Compound & Space group & Case & Method & Mean atomic volume [A^3/atom] & measured \\
\hline
MnS2 & P63mc & - & r2SCAN+rVV10 & 18.3 & MnS2 (Pa-3): volume 18.76 Å³/atom (diffraction) \\
rhombohedral ordered Zr$_{0.25}$Ti$_{0.75}$Se$_2$ & R$\bar{3}$m, #166 & - & rVV10 & 24.1 & - \\
rhombohedral hafnium molybdenum titanium oxide (Hf$_2$Mo$_2$TiO$_{10}$) & R3m, #160 & - & PBEsol & 10.0 & - \\
orthorhombic ordered Sn$_{0.1}$Ge$_{0.1}$Si$_{0.8}$ & Imm2, #44 & under uniaxial strain of +2% in the [001] direction & GFN1-xTB (tight binding) & 23.2 & - \\
SrMnBi2 & I-4m2 & - & N12 & 27.8 & SrMnBi2 (I4/mmm): volume 30.32 Å³/atom (diffraction) \\
SnS2O8 & C2/m & at 1 GPa & rev-vdW-DF2 & 12.7 & - \\
monoclinic magnesium cadmium tin oxide (MgCdSn$_4$O$_6$) & Pm, #6 & (001) biaxial strain, ε = +1% & r2SCAN+D3(BJ) & 17.5 & - \\
trigonal KNaPH & P3m1, #156 & - & BEEF-vdW & 24.3 & - \\
SrHOCl & P63mc & - & SevenNet-0 (machine-learned potential) & 19.3 & - \\
tetragonal intermetallic Nb$_8$Rh & I4/mmm, #139 & - & PBEsol & 17.0 & - \\
tetragonal lutetium scandium silicide (LuScSi) & I4/mmm, #139 & - & PBEsol & 21.0 & - \\
orthorhombic Pb$_3$ZrTiRuO$_9$ & Amm2, #38 & (100) biaxial strain, ε = -1.2% & r²SCAN & 13.0 & - \\
Ti8Ni & I4/mmm & at 12 GPa & r²SCAN & 14.9 & - \\
trigonal silver aluminum sulfide (AgAlS$_2$) & P3m1, #156 & - & PET-OMat-S (machine-learned potential) & 18.7 & volume 18.14 Å³/atom (diffraction) \\
tetragonal titanium tungsten germanide (Ti$_2$WGe$_2$) & P4/mbm, #127 & - & SOGGA & 15.1 & - \\
cubic cesium rubidium iridium oxide (Cs$_2$RbIrO$_6$) & Fm$\bar{3}$m, #225 & - & r²SCAN & 19.4 & - \\